Calculations on VC (P63/mmc) with GGA-PBE yield a density of 4.939 g/cm³, a mean distance to the nearest neighbour of 1.998 Å, a lattice constant a of 3.461 Å, a lattice constant c of 4.081 Å and a mean distance from the V site to its 5 nearest neighbours of 2.015 Å. Experimentally, VC (Fm-3m) has a density of 5.77 g/cm³ (specific gravity).

With MACE-MPA-0 (machine-learned potential), we obtain for trigonal Cu2MgSiO4 (P-3m1, trigonal) a volume of 10.9 Å³/atom.

With GGA-PBEsol, we obtain for rhombohedral Hg-In compound HgIn (R-3m, rhombohedral) ((0001) biaxial strain, ε = +2.4%) a calculated band gap of 0.00 eV. In the lab, unstrained HgIn (R-3m) shows a band gap of 0 eV (a metal, no gap).

Calculations on orthorhombic SnSi2Ge3 (Imm2, orthorhombic) ((001)-plane biaxial strain: +2.4%, cell clamped out of plane) with GFN1-xTB (tight binding) yield an energy relative to the unstrained cell of 13.61 meV/atom and a mean in-plane stress, positive in tension of 3.492 GPa.

With GGA-PBE, we obtain for DyFe6Sn4Ge2 (P6/mmm) a lattice constant a of 5.295 Å and a lattice constant c of 8.736 Å.

With GGA-PBEsol, we obtain for delafossite PtCoO2 ([11-20] axis strained uniaxially by -3%) a density of states within about 0.2 eV of the Fermi level of 0.215 states/eV per atom and a uniaxial stress, positive in tension of -9.438 GPa.

With r²SCAN, we obtain for monoclinic yttrium aluminum oxide (YAl3O6) (C2/m, monoclinic) ((001) biaxial strain, ε = -3.6%) (remark: doubtful) a hole mass (harmonic mean over directions) of 1.269 m_e and an energy relative to the unstrained cell of 35.54 meV/atom.

With PET-OMat-S (machine-learned potential), we obtain for cristobalite-type boron phosphate (I-4, tetragonal) a volume of 11.0 Å³/atom. Measurements on it find a volume of 10.38 Å³/atom (diffraction).

Calculations on orthorhombic GePN3 (Amm2, orthorhombic) (lattice fixed to that of SnPN3) with r²SCAN yield a lowest optical phonon at the zone centre (negative if imaginary) of 180.8 cm⁻¹.

Calculations on In3PAs2 (P3m1) (+1.5% biaxial strain in the (0001) plane) with SevenNet-l3i5 (machine-learned potential) yield an energy relative to the unstrained cell of 3.949 meV/atom and a mean in-plane stress, positive in tension of 1.446 GPa.

Calculations on trigonal indium aluminum nitride (InAlN2) (P3m1, trigonal) ((0001) biaxial strain, ε = -2%) with LDA yield a volume of 12.3 Å³/atom.

Calculations on trigonal Rh-Co compound RhCo2 (P-3m1, trigonal) with GGA-PBEsol yield a Drude plasma energy (along c) of 5.945 eV, a resistivity times mean free path, ρλ (mean over directions) of 5.130 10⁻¹⁶ Ω m², a resistivity times mean free path, ρλ (in the basal plane) of 4.758 10⁻¹⁶ Ω m² and a resistivity times mean free path, ρλ (along c) of 6.081 10⁻¹⁶ Ω m².

Calculations on rhombohedral GeSi13 (R3m, rhombohedral) with MACE-MPA-0 (machine-learned potential) yield a bulk modulus of 85 GPa.

Calculations on orthorhombic BaSrHfTiO6 (Pmmm, orthorhombic) with HSE03 yield a calculated band gap of 3.68 eV.

Calculations on monoclinic lutetium scandium tantalum oxide (LuScTa2O8) (C2, monoclinic) ((001)-plane biaxial strain: -3%, cell clamped out of plane) with GGA-PBE yield a mean distance to the nearest neighbour of 1.946 Å, a shortest distance from O to its first shell of neighbours of 1.862 Å and a longest distance from O to its first shell of neighbours of 1.962 Å.

Calculations on monoclinic GeSi5N8 (Pm, monoclinic) ([100] axis strained uniaxially by -1%) with PET-OMat-S (machine-learned potential) yield a volume of 10.9 Å³/atom.